Calculated properties

compound, space group, case, functional, remark, result, measured
tetragonal NbKRb2O4, I-42m, -, r²SCAN, -, GH 7.89 GPa; VRH Young's modulus 21.90 GPa; elastic stiffness constant C11 39.11 GPa; elastic stiffness constant C12 26.32 GPa; elastic stiffness constant C13 28.75 GPa, -
monoclinic GeSi13, Cm, "+1.6% uniaxial strain along [010], other dimensions held", r²SCAN, -, average nearest-neighbor distance 2.363 angstrom; shortest center-to-vertex distance in the Ge coordination polyhedron 2.404 angstrom; longest Ge–X distance (X = first-shell neighbor) 2.405 angstrom, -
trigonal Cu3CoC6N6, P-31m, on the lattice of CoAg3C6N6, PBEsol, -, me* 2.25 m0, -
tetragonal Ir3Fe13, P4/mmm, -, r²SCAN, -, DOS within ~0.4 eV of EF 0.541 states/eV per atom; degree of spin polarisation around EF -33.21 %; maximum atom-resolved spin moment 2.985 Bohr magnetons, -
tetragonal CuNpPO, P4/nmm, -, PBEsol, -, volume 13.9 A^3/atom, "volume 14.57 Å³/atom (100 K, diffraction)"
tetragonal AlZnFe2, I4/mmm, no spin, BEEF-vdW, -, volume 12.3 A^3/atom, -
tetragonal PbHgSe2, P-4m2, -, r2SCAN+rVV10, -, volume 34.1 A^3/atom, -
hexagonal SiSe (silicon monoselenide), P63mc, -, MACE-MPA-0 (machine-learned potential), doubtful: it includes the strain energy of another functional's geometry, ΔE (vs. Cmc21 phase) 513.7 meV atom⁻¹, -
Ti2Ni2SiGe, P21/m, at 4 GPa, HSE06, -, volume 13.0 A^3/atom, -
monoclinic SnNbS4, P2/m, -, optB88-vdW, -, DOS within ~0.2 eV of EF 0.453 states/eV per atom, -
monoclinic Zn2Ni4Hf3, C2/m, -, r²SCAN, -, DOS within ~0.2 eV of EF 0.640 states/eV per atom, -
1T-TiSe2, P-3m1, -, rev-vdW-DF2, -, optical reflectivity at a wavelength of 589 nm 29.62 %; index of refraction n for 589 nm light 2.341; optical extinction coefficient at a wavelength of 589 nm 1.464; index of refraction n for 193 nm light 0.958; optical extinction coefficient at a wavelength of 193 nm 1.482, refractive index 5.92